We ran HSE06 hybrid DFT on scheelite-type BaMoO₄ (I4₁/a, no. 88) (-3% uniaxial strain along [100]) and found that its calculated energy gap is 5.69 eV. In experiments on unstrained BaMoO4 (I41/a), the band gap is 4.43 eV (Urbach fit of absorption edge). When ScIrTiSi2 (C2/m) is calculated with MS-B86bl, the calculated energy gap is 0.00 eV. We ran DD-RSH-CAM on C4 S6 (P2₁/c, no. 14) (-2% biaxial strain in the (010) plane) and found that its calculated energy gap is 3.28 eV. When Mg4SnO5 (I4) is calculated with MS2, the calculated energy gap is 2.48 eV. When Li1 Lu1 S1 Se1 (C2/m, no. 12) is calculated with HSE06 hybrid DFT, the calculated energy gap is 2.78 eV. We ran HSE06+D3(BJ) on C₁₆H₄Cl₄N₄ (P1̄, no. 2) and found that its calculated energy gap is 2.34 eV. When Cu1 La3 Se7 Sn1 (P6₃, no. 173) is calculated with DFT (PBEsol), the calculated energy gap is 1.16 eV. We ran M06 on Cl1 F3 Si1 (Cmc2₁, no. 36) (at 3 GPa) and found that its calculated energy gap is 8.87 eV. We ran SCAN on TiMoCo6 (P-6m2) (-2% biaxial strain in the (0001) plane) and found that its calculated energy gap is 0.00 eV. When Fe6 Mn3 Ni2 Pd1 (P4/mmm, no. 123) (on the lattice of Fe6Pt3PdNi2) is calculated with HSE06 hybrid DFT, the calculated energy gap is 0.00 eV. When Al1 Ba1 F1 Te2 (P4/mmm, no. 123) (on the lattice of BaScTe2F) is calculated with HSEsol, the calculated energy gap is 0.00 eV. When Sn6Cd2TeSe7 (I4/mmm) is calculated with HSE06 hybrid DFT, the calculated energy gap is 0.00 eV. We ran MS-PBEl on Ti2AlC MAX phase (P63/mmc) (-2% uniaxial strain along [1-100]) and found that its calculated energy gap is 0.00 eV. Measurements on unstrained Ti2AlC (MAX phase, P63/mmc) find a band gap of 0 eV (a metal, no gap). We ran SCAN on O4 Ru1 (C2/c, no. 15) (-2% biaxial strain in the (100) plane) and found that its calculated energy gap is 2.49 eV. We ran HSE06+D3(BJ) on TaSn3SSe7 (P3m1) (+0.5% biaxial strain in the (0001) plane) and found that its calculated energy gap is 0.00 eV. When Ba3 Ge1 O5 (P4̄3m, no. 215) is calculated with evGW0@r²SCAN, the calculated energy gap is 4.10 eV.